First-principles data

r2SCAN gives orthorhombic ordered ZnS0.5Se0.5 (Pmn21) a V/N of 21.1 Å3/atom. EAM (force field) predicts that Ti2TaNi2Al11 (P4mm) (+1% biaxial strain in the (100) plane) has a V/N of 16.1 Å3/atom. PBE predicts that trigonal Al2C2TaZr3 (P3m1) has a V/N of 16.6 Å3/atom. PET-OMAD-S (machine-learned potential) gives trigonal AuCu2 (P-3m1) (uniaxial strain ε = -3% along [0001]) a V/N of 13.5 Å3/atom. PBEsol gives trigonal CoNiPt (P3m1) a V/N of 12.3 Å3/atom. In experiments on LiNbO3 (R3c) at ambient pressure, the volume is 10.63 Å³/atom (293 K, diffraction). PBEsol predicts that ferroelectric LiNbO3 (6 GPa) has a V/N of 10.0 Å3/atom. PBEsol gives tetragonal Cu2In2SbSn (P-4m2) a V/N of 21.3 Å3/atom. PET-MAD-S 1.6 (machine-learned potential) predicts that trigonal CGe2Si2Sn (P3m1) has a V/N of 19.4 Å3/atom. Measurements on GeSe (Pnma) find a volume of 22.91 Å³/atom (diffraction). LDA gives rock-salt GeSe (Fm-3m) a V/N of 21.0 Å3/atom. Measurements on SZn (F-43m) find a volume of 19.78 Å³/atom (diffraction). r2SCAN gives cubic SZn a V/N of 19.6 Å3/atom. PET-OMat-S (machine-learned potential) gives VMo2N3 (P-6m2) (+2.4% biaxial strain in the (11-20) plane) a V/N of 9.9 Å3/atom. PBEsol gives kesterite Cu2MgS4Sn a V/N of 20.3 Å3/atom.